Calculated properties

r²SCAN run on Zr4MnNiP2 [Pm, monoclinic] finished: volume = 17 Å³/atom
r²SCAN run on BaSr2In6O12 [P-6, hexagonal] finished: volume = 14 Å³/atom
r2SCAN+rVV10 run on LiCmTe2 [R-3m] finished: volume = 29 Å³/atom
r2SCAN+rVV10 run on RbGeI3 (rubidium germanium triiodide) [P212121, orthorhombic] finished: volume = 38 Å³/atom; vs observed: RbGeI3 (Pm-3m): volume = 43.07 Å³/atom (diffraction)
r²SCAN run on Zr3CuAl3Si2 [P-62m, hexagonal] finished: volume = 17 Å³/atom
r2SCAN+rVV10 run on FrLuPo2 [R-3m] finished: volume = 41 Å³/atom
r2SCAN+rVV10 run on MgGeTe2 [R-3m, rhombohedral] finished: volume = 26 Å³/atom
r²SCAN run on BaAu5Si2 [Immm, orthorhombic] finished: volume = 20 Å³/atom
r2SCAN+rVV10 run on K2InSb [Pbcm, orthorhombic] finished: volume = 35 Å³/atom
r2SCAN+rVV10 run on Ba3SrLa2Te6 [C2/m, monoclinic] finished: volume = 38 Å³/atom
r²SCAN run on LaNiCuGa2 [P4/nmm, tetragonal] finished: volume = 18 Å³/atom
r²SCAN run on Ba2Pd6GaB [R-3m, rhombohedral] finished: volume = 20 Å³/atom
r²SCAN run on YRhIr [Imma, orthorhombic] finished: volume = 18 Å³/atom
r²SCAN run on Ca3Mg7Pt4 [C2/m] finished: volume = 21 Å³/atom
r²SCAN run on MoPd12Ga3 [P4/mmm, tetragonal] finished: volume = 15 Å³/atom
r²SCAN run on TlRu2O8 [C2/m, monoclinic] finished: volume = 17 Å³/atom
r2SCAN+rVV10 run on Tl2BeGeTe4 [I-42m, tetragonal] finished: volume = 29 Å³/atom
r²SCAN run on Ba2AuZnGe2 [P-6m2, hexagonal] finished: volume = 28 Å³/atom
r2SCAN+rVV10 run on C5H6Br2N2 [Cmce] finished: volume = 12 Å³/atom; vs observed: volume = 13.01 Å³/atom (293 K, diffraction)
r²SCAN run on Zr2Co3Zn [R-3m, rhombohedral] finished: volume = 15 Å³/atom
r²SCAN run on Mn2Fe3 [P4/mmm, tetragonal] finished: volume = 13 Å³/atom
r²SCAN run on Zr3Ni2PtZn3 [P-62m, hexagonal] finished: volume = 16 Å³/atom
r²SCAN run on Ru4InSn6 [I-42m, tetragonal] finished: volume = 21 Å³/atom
r²SCAN run on TaFe2 [Fd-3m, cubic] finished: volume = 13 Å³/atom